Simulation summary

BaAu2SnS4 [C2221] by r2SCAN+rVV10 => minimum Au–S interatomic distance 2.32 Å, minimum Sn–S interatomic distance 2.43 Å, minimum Ba–S interatomic distance 3.24 Å
MnFe2Sn3 [No. 65] by r²SCAN => mean linear CTE at 300 K 17.6 ppm/K, fully quasi-harmonic thermal expansion coefficient at 300 K 19.4 ppm/K, electronic component αe of the coefficient of thermal expansion 0.1 ppm/K, thermodynamic Gruneisen parameter (300 K) 1.75, thermal pressure coefficient at 300 K 3.7 MPa/K, relative volume increase due to zero-point motion 0.63 % of volume
Ca3InN3 [Cmcm] by r²SCAN => high-frequency dielectric constant 7.35, ionic permittivity 10.1, refractive index n 2.71, birefringence Δn 0.610, normal-incidence reflectivity from ε∞ 0.213, high-frequency polarizability α∞ 19.4 Å³ per formula unit
AuF [P21/m] by HSE06+SOC => intrinsic thermopower at 300 K with a scattering rate proportional to the density of states 404 uV/K, intrinsic thermopower at 600 K with a scattering rate proportional to the density of states 240 uV/K, intrinsic thermopower at 900 K with a scattering rate proportional to the density of states 186 uV/K
alpha-CoV2O6, at 600 K by r2SCAN+U => cubic anharmonic force as a percentage of the harmonic force at classical thermal displacements 21, percent of heat-carrying phonon scattering due to four-phonon processes 16, coherence contribution to lattice thermal conductivity in percent 25
klockmannite CuSe [P63/mmc] by r²SCAN (remark: has imaginary modes; without LO-TO splitting) => top zone-centre optical mode 262 cm^-1 [observed: highest zone-centre phonon 262 cm⁻¹ (hexagonal CuSe, powder, micro-Raman spectroscopy)]
Ti3NbN4 [Pm-3m], at 600 K by r²SCAN => frequency ω at which the normalized cumulative κL reaches 50% 118 cm^-1, frequency ω at which the normalized cumulative κL reaches 90% 222 cm^-1
CuGaS2 [No. 31], at 300 K by r²SCAN => median free path of the heat carriers 120 nm, median heat-carrier speed 2.6 km/s, median τ of heat-carrying phonons 40 ps
Pb3O4 [Pbam] by HSE06+SOC => undoped electrical conductivity over relaxation time along the a axis at 900 K 6e-05 ×10¹⁸ per Ω m s, b-axis electrical conductivity per relaxation time σ/τ of the undoped material at 900 K 4.8e-05 ×10¹⁸ per Ω m s, undoped conductivity σ along lattice vector c divided by scattering time τ at 900 K 6.2e-05 ×10¹⁸ per Ω m s
AuGaO2 [No. 166] by r2SCAN+SOC (remark: The undoped crystal's own electrons and holes change the coefficient by 10 μV/K or more up to 10¹⁸ per cm³ at 300 K, up to 10²⁰ at 600 K and up to 10²⁰ at 900 K, and the second set's often at heavier doping and lower temperature too. Those values hang on the gap, and on giving electrons and holes the same relaxation time. r2SCAN usually makes a gap too narrow. HSE06 gives these bands a gap of 0.94 eV) => S_undoped(300 K) 92 uV/K, S_undoped(600 K) 66 uV/K, S_undoped(900 K) 46 uV/K
InAlMoO6 [P42nm], at 600 K by r²SCAN => lattice contribution to the thermal conductivity parallel to a 4.2 W/m·K, κL along b 4.2 W/m·K, lattice thermal conductivity along the c axis 3.5 W/m·K
Ba2SrTe3 [No. 164], at 300 K by r2SCAN+rVV10 => median free path of the heat carriers 30 nm, median heat-carrier speed 1.7 km/s, median τ of heat-carrying phonons 16 ps
Au2SnS3 [No. 36] by HSE06+SOC => intrinsic carrier conc. (T = 900 K) 7.2e+14 cm⁻³
Li2Si2O5 [No. 37] by r²SCAN => frequency of the strongest IR mode 934 cm^-1, absolute infrared intensity of the most intense band 958 km/mol, combined IR intensity of all vibrational modes 5932 km/mol, max. polar LO freq. 1265 cm^-1
EuBi2O4Cl [No. 123], at 600 K by r²SCAN => frequency ω at which the normalized cumulative κL of 100 nm grains reaches 50% 70 cm^-1, frequency ω at which the normalized cumulative κL of 100 nm grains reaches 90% 337 cm^-1
Zn(HSO4)2 [P21/c] by r²SCAN (remark: without LO-TO splitting) => top zone-centre optical mode 3255 cm^-1